Computed values

SevenNet-0 (machine-learned potential) run on rhombohedral Hg₃ZnSTe₃ in #160, +2.4% biaxial strain in the (11-20) plane finished: volume = 33 Å³/atom
HSE run on tetragonal CaIr₂SiPb in #107 finished: volume = 20 Å³/atom
HSE run on monoclinic Nb₈Ni₃Ru in #12, -3% biaxial strain in the (001) plane finished: volume = 15 Å³/atom
PET-OMAD-S (machine-learned potential) run on MgHgS2 in P3m1, +0.75% uniaxial strain along [1-100] finished: volume = 24 Å³/atom
r2SCAN+D3(BJ) run on rhombohedral Na₂SiSeO₆ in #146 finished: volume = 10 Å³/atom
MS0 run on cubic Rb₂NaIrO₆ in #225 finished: volume = 15 Å³/atom
PET-MAD-S 1.6 (machine-learned potential) run on tetragonal CsRb₃Na₄Se₂Te₂ in #107 finished: volume = 35 Å³/atom
HISS run on delta-Al3Ni2 in P-3m1, -2% uniaxial strain along [11-20] finished: volume = 13 Å³/atom
LDA run on wurtzite ZnTe in P63mc, +2.4% biaxial strain in the (0001) plane finished: volume = 28 Å³/atom; vs expt.: unstrained ZnTe (P63mc): volume 27.59 Å³/atom (diffraction)
GGA-PBEsol run on monoclinic CuInSb in #11 finished: volume = 21 Å³/atom
vdW-DF-C09 run on K2NaLiSSe in Pmm2, -1% biaxial strain in the (100) plane finished: volume = 25 Å³/atom
r²SCAN run on monoclinic In₂GaAlP₄ in #8, -2.4% biaxial strain in the (100) plane finished: volume = 22 Å³/atom
WC run on rhombohedral MgLaPtAu in #160 finished: volume = 22 Å³/atom
r²SCAN run on tetragonal Mo₂VRh in #123 finished: volume = 15 Å³/atom
GGA-PBEsol run on monoclinic Ag₂B₂S₃Se in #5 finished: volume = 16 Å³/atom
HSE run on tetragonal Zr₂Co in #140 finished: volume = 18 Å³/atom; vs expt.: volume 18.62 Å³/atom (diffraction)
r²SCAN run on wurtzite ZnS in #186, -1% biaxial strain in the (10-10) plane finished: volume = 19 Å³/atom; vs expt.: unstrained ZnS (P63mc): volume 19.81 Å³/atom (diffraction)
r²SCAN run on monoclinic MoAs₂ in #12 finished: volume = 17 Å³/atom; vs expt.: MoAs2 (C2): volume 16.77 Å³/atom (diffraction)
GGA-PBEsol run on orthorhombic SrInZn₂Ga in #44 finished: volume = 21 Å³/atom
OFR2 run on Au2InBi2Sb in P-4m2 finished: volume = 26 Å³/atom
PET-OMat-S (machine-learned potential) run on BiSeO in I4/mmm, +2% uniaxial strain along [001] finished: volume = 21 Å³/atom
GGA-PBEsol run on CaBiAlO4 in C2/m finished: volume = 16 Å³/atom
MACE-MPA-0 (machine-learned potential) run on Al5Ge in Cmmm finished: volume = 17 Å³/atom
r²SCAN run on tetragonal Sr₃CaRh₄Sn₄ in #107 finished: volume = 25 Å³/atom